Simulation summary

With MACE-MPA-0 (machine-learned potential), we obtain for rhombohedral MnPbO<sub>3</sub> (space group R-3c, #167) (under 2.5 GPa) a cell volume per atom of 12 Å3/atom.

Calculations on tetragonal LiZn<sub>2</sub>InS<sub>4</sub> (space group I-42m, #121) (under 0.5 GPa) with CHGNet 0.3.0 (machine-learned potential) yield a cell volume per atom of 21 Å3/atom.

Calculations on Mn2SbCl (space group P4mm) with rev-vdW-DF2 yield a cell volume per atom of 22 Å3/atom.

Calculations on monoclinic GeSiN<sub>2</sub>O (space group P2<sub>1</sub>, #4) with DFT-PBEsol yield a cell volume per atom of 13 Å3/atom.

Calculations on CuPt-ordered In<sub>2</sub>PAs (space group R3m, #160) (-0.5% strain applied along the [0001] axis) with DFT-PBEsol yield a cell volume per atom of 27 Å3/atom.

Calculations on SnSi4C5 (space group R3m) with PET-OMat-S (machine-learned potential) yield a cell volume per atom of 12 Å3/atom.

Calculations on orthorhombic TaNb<sub>3</sub>P<sub>4</sub> (space group Pmm2, #25) ((010) plane strained biaxially by -1.2%) with MACE-MPA-0 (machine-learned potential) yield a cell volume per atom of 15 Å3/atom.

Calculations on K2WAuF6 (space group Fm-3m) with CHGNet 0.3.0 (machine-learned potential) yield a cell volume per atom of 23 Å3/atom.

With DFT-PBEsol, we obtain for monoclinic La<sub>5</sub>YO<sub>9</sub> (space group Cm, #8) a cell volume per atom of 16 Å3/atom.

Calculations on tetragonal zircon BiVO4 (space group I41/amd) (-1.2% uniaxial strain along [110]) with SevenNet-0 (machine-learned potential) yield a cell volume per atom of 15 Å3/atom. When unstrained BiVO4 (I41/amd) is measured, the volume is 14.63 Å³/atom (diffraction).

Calculations on tetragonal RuCoPtNi (space group P4mm, #99) with SevenNet-0 (machine-learned potential) yield a cell volume per atom of 13 Å3/atom.

With SevenNet-l3i5 (machine-learned potential), we obtain for monoclinic Sn<sub>2</sub>GeSiO<sub>8</sub> (space group Pm, #6) ((001) plane strained biaxially by -3%) a cell volume per atom of 10 Å3/atom.

With DFT-PBE, we obtain for tetragonal BiNbO<sub>4</sub> (space group I-4m2, #119) (under 10 GPa) a cell volume per atom of 15 Å3/atom. In the lab, BiNbO4 (P-1) at ambient pressure shows a volume of 13.55 Å³/atom (diffraction).

Calculations on Hf2WMo3N6 (space group P3m1) (at 2 GPa) with PET-MAD-S 1.6 (machine-learned potential) yield a cell volume per atom of 11 Å3/atom.

With DFT (r2SCAN), we obtain for monoclinic Pd<sub>3</sub>NiGeSi<sub>3</sub> (space group Pm, #6) a cell volume per atom of 14 Å3/atom.

With SevenNet-0+D3(BJ) (machine-learned potential), we obtain for monoclinic Sb<sub>2</sub>STe<sub>2</sub> (space group Cm, #8) (under 4.5 GPa) a cell volume per atom of 26 Å3/atom.

With DFT-PBEsol, we obtain for trigonal GeTiO<sub>4</sub> (space group P312, #149) a cell volume per atom of 21 Å3/atom.

Calculations on tetragonal Mg<sub>2</sub>Co<sub>3</sub>Cu<sub>3</sub>C<sub>2</sub> (space group P-4m2, #115) with DFT-PBEsol yield a cell volume per atom of 11 Å3/atom.

With DFT-PBEsol, we obtain for hexagonal Ti<sub>3</sub>Ir<sub>3</sub>GeSi<sub>2</sub> (space group P-6, #174) ((0001) plane strained biaxially by +2%) a cell volume per atom of 15 Å3/atom.

With DFT-PBE, we obtain for rhombohedral ScLuO<sub>3</sub> (space group R-3, #148) a cell volume per atom of 13 Å3/atom.

Calculations on MgCu2 (space group Fd-3m) (at 5 GPa) with SevenNet-l3i5 (machine-learned potential) yield a cell volume per atom of 14 Å3/atom. When MgCu2 (Fd-3m) at ambient pressure is measured, the volume is 14.42 Å³/atom (diffraction).

With DFT-PBEsol, we obtain for trigonal Si<sub>2</sub>CGe (space group P3m1, #156) (under 4 GPa) a cell volume per atom of 14 Å3/atom.

With DFT-PBEsol, we obtain for Ni2Sn (space group P63/mmc) a cell volume per atom of 13 Å3/atom.

Calculations on trigonal TiReSe<sub>3</sub>Te (space group P3m1, #156) (under 6 GPa) with r2SCAN+rVV10 yield a cell volume per atom of 21 Å3/atom.

With DFT-PBE, we obtain for rhombohedral SnGeSeTe (space group R3m, #160) ((11-20) plane strained biaxially by -1%) a cell volume per atom of 28 Å3/atom.

Calculations on orthorhombic WTi<sub>3</sub>Te<sub>8</sub> (space group Imm2, #44) with rev-vdW-DF2 yield a cell volume per atom of 27 Å3/atom.

With DFT-PBE, we obtain for rhombohedral PdAuAl<sub>4</sub> (space group R-3m, #166) (under 7.5 GPa) a cell volume per atom of 17 Å3/atom.

With GFN1-xTB (tight binding), we obtain for Ge2Si (space group P3m1) (+2% uniaxial strain along [11-20]) a cell volume per atom of 24 Å3/atom.

With PBE+U, we obtain for Cs2KNiF6 (space group Fm-3m) a cell volume per atom of 19 Å3/atom.

Calculations on cubic RbPbBr3 (space group Pm-3m) (at 6 GPa) with MACE-MPA-0 (machine-learned potential) yield a cell volume per atom of 35 Å3/atom.

Calculations on Co$_4$GaNd (space group P6/mmm) with DFT-PBE yield a cell volume per atom of 15 Å3/atom.

Calculations on orthorhombic NaSi<sub>2</sub>N<sub>3</sub> (space group Cmc2<sub>1</sub>, #36) (-0.8% strain applied along the [010] axis) with PET-OMAD-S (machine-learned potential) yield a cell volume per atom of 11 Å3/atom. When unstrained NaSi2N3 (Cmc21) is measured, the volume is 10.59 Å³/atom (293 K, diffraction).